BeHg3Zn2Te6 (Cm) / PET-MAD-S 1.6+D3(BJ) (machine-learned potential) (remark: without LO-TO splitting) / highest Γ-point phonon frequency 427 cm⁻¹
ZrSiTe (P4/nmm), -0.5% biaxial strain in the (100) plane / r2SCAN+rVV10 (remark: without LO-TO splitting) / highest Γ-point phonon frequency 343 cm⁻¹
AlPO4 (I-4), +1% biaxial strain in the (001) plane / PBEsol (remark: without LO-TO splitting) / highest Γ-point phonon frequency 1095 cm⁻¹
Zr3Cu4Pb2 (P-62m) / SevenNet-0 (machine-learned potential) (remark: without LO-TO splitting) / highest Γ-point phonon frequency 196 cm⁻¹
beta-Pd3Mg (Pm-3m) / revPBE (remark: without LO-TO splitting) / highest Γ-point phonon frequency 258 cm⁻¹
CdBeSSe (R3m) / PET-OMat-S (machine-learned potential) (remark: without LO-TO splitting) / highest Γ-point phonon frequency 511 cm⁻¹
InSb, +1% uniaxial strain along [111] / PBE+D3 (remark: without LO-TO splitting) / highest Γ-point phonon frequency 169 cm⁻¹; vs experiment: unstrained InSb (zinc blende, F-43m): highest zone-centre phonon 180 cm⁻¹ (Raman spectroscopy)
InGaAlAs3 (P3m1) / r2SCAN (remark: without LO-TO splitting) / highest Γ-point phonon frequency 362 cm⁻¹
Au4InBi (R3), -3% uniaxial strain along [0001] / PET-MAD-S 1.6 (machine-learned potential) (remark: without LO-TO splitting) / highest Γ-point phonon frequency 172 cm⁻¹
HfTiN2 (R3m) / PBEsol (remark: without LO-TO splitting) / highest Γ-point phonon frequency 556 cm⁻¹
Fe2CoNi (P4/mmm) / EAM (force field) (remark: without LO-TO splitting) / highest Γ-point phonon frequency 278 cm⁻¹
Sc2CoNbO6 (C2/m) / SevenNet-l3i5 (machine-learned potential) (remark: without LO-TO splitting) / highest Γ-point phonon frequency 670 cm⁻¹
TiBiAl2O6 (P4/mmm) / MACE-MPA-0 (machine-learned potential) (remark: without LO-TO splitting) / highest Γ-point phonon frequency 854 cm⁻¹
TiMoN2 (P-6m2), at 9 GPa / PET-OMat-S (machine-learned potential) (remark: without LO-TO splitting) / highest Γ-point phonon frequency 637 cm⁻¹
3C-SiC (F-43m), -2% biaxial strain in the (111) plane / PBE (remark: without LO-TO splitting) / highest Γ-point phonon frequency 817 cm⁻¹; vs experiment: unstrained SiC (3C (zinc blende), F-43m): highest zone-centre phonon 797.5 cm⁻¹ (292 K, FTIR reflectance)
KRbAu2 (Fm-3m) / MACE-MPA-0 (machine-learned potential) (remark: without LO-TO splitting) / highest Γ-point phonon frequency 96 cm⁻¹
Li2BiSbO6 (R3) / MACE-MPA-0 (machine-learned potential) (remark: without LO-TO splitting) / highest Γ-point phonon frequency 579 cm⁻¹
α-SnO (P4/nmm), +1.5% biaxial strain in the (001) plane / r2SCAN+rVV10 (remark: without LO-TO splitting) / highest Γ-point phonon frequency 452 cm⁻¹
Li4VCO6 (C2) / MACE-MPA-0 (machine-learned potential) (remark: without LO-TO splitting) / highest Γ-point phonon frequency 1426 cm⁻¹
Sb2Te3 (R-3m), +2% biaxial strain in the (0001) plane / LDA (remark: without LO-TO splitting) / highest Γ-point phonon frequency 162 cm⁻¹; vs experiment: unstrained Sb2Te3 (rhombohedral, R-3m): highest zone-centre phonon 165 cm⁻¹ (Raman spectroscopy)
Cd4STe3 (Pmm2) / Stillinger-Weber (force field) (remark: without LO-TO splitting) / highest Γ-point phonon frequency 346 cm⁻¹
WMoIrAg (Pmm2) / PET-OMat-S (machine-learned potential) (remark: without LO-TO splitting) / highest Γ-point phonon frequency 232 cm⁻¹
ZnNiB (Pmn21) / SevenNet-l3i5 (machine-learned potential) (remark: without LO-TO splitting) / highest Γ-point phonon frequency 562 cm⁻¹
Ge2SSe (Pmn21) / LDA (remark: without LO-TO splitting) / highest Γ-point phonon frequency 284 cm⁻¹
MoSeTe, sheet, +1.5% uniaxial strain along a shortest lattice vector / Stillinger-Weber (force field) (remark: without LO-TO splitting) / highest Γ-point phonon frequency 379 cm⁻¹
Zn2STe (R3m), +0.75% uniaxial strain along [0001] / PBE (remark: without LO-TO splitting) / highest Γ-point phonon frequency 279 cm⁻¹
Al3PAs2 (I-4m2) / r2SCAN+rVV10 (remark: without LO-TO splitting) / highest Γ-point phonon frequency 437 cm⁻¹
Th2PO2I (P4mm) / PBEsol (remark: without LO-TO splitting) / highest Γ-point phonon frequency 485 cm⁻¹
InGa2P2Sb (P3m1) / PBE+D3 (remark: without LO-TO splitting) / highest Γ-point phonon frequency 328 cm⁻¹
SrCuNiAs2 (I-4m2) / SevenNet-0 (machine-learned potential) (remark: without LO-TO splitting) / highest Γ-point phonon frequency 163 cm⁻¹
Fe4Co3Pt (Im-3m) / PBEsol (remark: without LO-TO splitting) / highest Γ-point phonon frequency 317 cm⁻¹
Cd7S4Se3 (R3m) / PET-OMAD-S+D3(BJ) (machine-learned potential) (remark: without LO-TO splitting) / highest Γ-point phonon frequency 300 cm⁻¹